| Compound | Space group | System | Method | Calculated bandgap [eV] | experiment |
|---|---|---|---|---|---|
| MgLa4Ag2Zn | R-3m | +1% uniaxial strain along [0001] | HSE06 | 0.00 | - |
| VAgF$_{6}$ | R$\bar{3}$ | - | HSE06 | 2.17 | - |
| SnCu$_{4}$Mg | F$\bar{4}$3m | -2.25% uniaxial strain along [001] | PBEsol | 0.00 | - |
| HgMg$_{5}$SSe$_{5}$ | R3 | - | AM05 | 1.84 | - |
| Be$_{3}$MgSe$_{4}$ | P$\bar{4}$3m | - | TASK | 4.17 | - |
| GaCaAsO | P6$_{3}$mc | +0.75% shear strain between [0001] and [1-100] | SCAN+rVV10 | 1.91 | - |
| Pt$_{7}$Au$_{2}$ | P$\bar{3}$1m | - | HSE06 | 0.00 | - |
| copper lead tungsten telluride (Cu6PbWTe8) | F-43m | - | CAM-B3LYP | 2.12 | - |
| Cs4Hg2AsSb | Amm2 | on the lattice of Cs4Au2AsSb | PBEsol | 0.00 | - |
| VPtGeSi | P4mm | - | HSE06 | 0.00 | - |
| CaFeOS | P21 | on the lattice of CaFeOSe | PBEsol+DMFT | 2.18 | unstrained CaFeOS (polar hexagonal layered, CaZnOS type, P63mc): band gap = 1.43 eV (powder, diffuse reflectance UV-visible spectroscopy) |
| SnCsTe$_{2}$ | I4/mcm | - | HSE06 | 0.00 | - |
| alpha-WLa$_{2}$O$_{6}$ | - | -2.25% biaxial strain in the (001) plane, other dimensions held | PBEsol | 2.93 | - |
| Sc3BiSeO5 | P21/m | - | HSE06 | 2.84 | - |
| SbBr$_{3}$ | P$\bar{3}$1m | - | HLE17 | 2.66 | - |
| VRu$_{2}$O$_{6}$ | P4$_{2}$/mnm | on the lattice of Ta2VO6 | HSE06 | 0.00 | - |